[PET-OMAD-S (machine-learned potential)] Sn3PbSe4 in #221: energy of formation = -0.46 eV per atom
[DFT (r2SCAN)] ZrTa5C6 in C2/m, (100) surface, 14.4 Å film (remark: doubtful: it includes the strain energy of another functional's geometry): surface energy = 3.64 J/m²
[RPBE] L11 NiCu(10-10), 5.0 Å film: density of states within about 0.2 eV of the Fermi level = 1.035 states/eV per atom, spin polarisation near the Fermi level = -53.38 %, largest spin moment on one atom = 0.602 μB
[DFT-PBEsol] ScIn2AlN4(010) in #8, 8.5 Å film: electron affinity = 3.72 eV
[DFT (LDA)] KSbS2(001) in #15, 8.8 Å film: calculated smallest direct gap = 0.950 eV [experimental value: bulk KSbS2 (C2/c): band gap 1.67 eV (polycrystal, 300 K, database entry flagged as not calculated)]
[DFT-PBEsol] monoclinic NbTe2: volume = 25.1 Å³ per atom [experimental value: volume 26.20 Å³/atom (diffraction)]
[hybrid DFT (HSE06)] Cd2SSe in P3m1, (11-20) surface, 6.4 Å film: ionization potential = 6.54 eV
[PBE+D3(BJ)] BiSbSe2Te in #160, nanosheet, 1 layer: calculated band gap = 0.91 eV [experimental value: bulk BiSbSe2Te (tetradymite solid solution, R-3m): band gap 0.3 eV (77 K, scanning tunneling spectroscopy)]
[DFT-PBEsol] InGa2AlAs4 in #160, Sb replacing As (next to 4 Ga), 1 in 16 (remark: doubtful: it includes the strain energy of another functional's geometry): substitution energy = 0.47 eV
[HSEsol] MgB2SnO6 in R-3, Si substituting for B, 25% Si (remark: doubtful: the moment doesn't fit the electron count, so bands are partly filled on this k-mesh): calculated widest gap near the Fermi level = 2.746 eV, calculated gap between filled and empty levels = 0.000 eV, net spin moment of the cell = 0.778 μB, largest spin moment on one atom = 0.327 μB
[DFT-PBEsol] IrRh2Sn(100) in #139, 7.9 Å film: mean distance to the nearest neighbour = 2.686 Å, distance between the film's outermost nuclei = 6.279 Å, shortest distance between two atoms = 2.656 Å
[DFT (r2SCAN)] YRh2Si2 in #139, Au replacing Rh, 1 in 10: density of states within about 0.4 eV of the Fermi level = 0.442 states/eV per atom
[WC] MnZnO2(11-20) in #187, 7.1 Å film (remark: not the ground state): density of states within about 0.2 eV of the Fermi level = 0.135 states/eV per atom, spin polarisation near the Fermi level = 74.58 %, largest spin moment on one atom = 4.611 μB
[WC] NaInO2(10-10) in #166, 5.7 Å film: ionization potential = 5.76 eV
[DFT (LDA)] Sb2Te3 in #166 (remark: doubtful: it includes the strain energy of another functional's geometry): energy of formation = -0.11 eV per atom [experimental value: formation enthalpy -56.5 kJ/mol (rhombohedral, 298 K)]
[PET-OMat-S (machine-learned potential)] Ti2TaNi2PdGe3 in Amm2: energy of formation = -0.55 eV per atom